r²SCAN+D4 predicts that orthorhombic Na2CdCl4 (space group Cmmm) (remark: without LO-TO splitting) has a highest zone-center phonon frequency of 224 cm⁻¹.

HSE06 predicts that hexagonal BaSi2 (space group P6/mmm) (-0.5% strain applied along the [11-20] axis) (remark: without LO-TO splitting) has a highest zone-center phonon frequency of 447 cm⁻¹. In experiments on BaSi2 (orthorhombic, Pnma), the highest zone-centre phonon is 486 cm⁻¹ (film, Raman microscopy).